Calculations on YGaN2 in #12 with DFT-PBEsol yield a volume of 12.2 Å³/atom.
With DFT (r2SCAN), we obtain for IrSi2 in #12 a volume of 14.8 Å³/atom.
With SevenNet-l3i5 (machine-learned potential), we obtain for Co2AgCu2In in #187 a volume of 14.3 Å³/atom.
With SG4, we obtain for Ta3Co5 in #65 (at 4 gigapascals) a volume of 12.6 Å³/atom.
Calculations on CrMnPd6 in P4/mmm with PET-OMat-S (machine-learned potential) yield a volume of 14.9 Å³/atom.
Calculations on In2Cu3SnSb3 in #8 (uniaxially strained by -1.5% along [010]) with DFT-PBEsol yield a volume of 21.7 Å³/atom.
Calculations on CsNaOsO4 in I-4 (+2% uniaxial strain along [001]) with DFT-PBEsol yield a volume of 23.2 Å³/atom.
With HSEsol, we obtain for MnFe4Ni3 in #25 (remark: doubtful: the cell isn't fully relaxed) a volume of 11.9 Å³/atom.
Calculations on Ir8Co in #139 with PET-OMat-S (machine-learned potential) yield a volume of 14.1 Å³/atom.
With PET-OMat-S (machine-learned potential), we obtain for NiW in #221 a volume of 13.5 Å³/atom.
With DFT (r2SCAN), we obtain for Y2S3 in Fddd (-1% biaxial strain in the (001) plane) a volume of 25.7 Å³/atom. Experimentally, unstrained Y2S3 (P21/m) has a volume of 23.57 Å³/atom (293 K, diffraction).
Calculations on MgAuAg in #107 with DFT-PBEsol yield a volume of 17.2 Å³/atom.